DFT results

Formula & Space group & Case & Method & Volume per atom [Å3/atom] & experiment \\
\hline
NbW2Mo3 & Cmm2 & -1.5% (010) biaxial strain & r2SCAN & 16 & - \\
layered LiCoO2 & R-3m & - & SevenNet-0 (machine-learned potential) & 8 & volume = 8.04 Å³/atom (298 K, diffraction) \\
Ga3P2As & P-3m1 & - & GFN1-xTB (tight binding) & 19 & - \\
TiZrSe4 & Imma & - & PBE+rVV10L & 24 & TiZrSe4 (P2/m): volume = 23.13 Å³/atom (diffraction) \\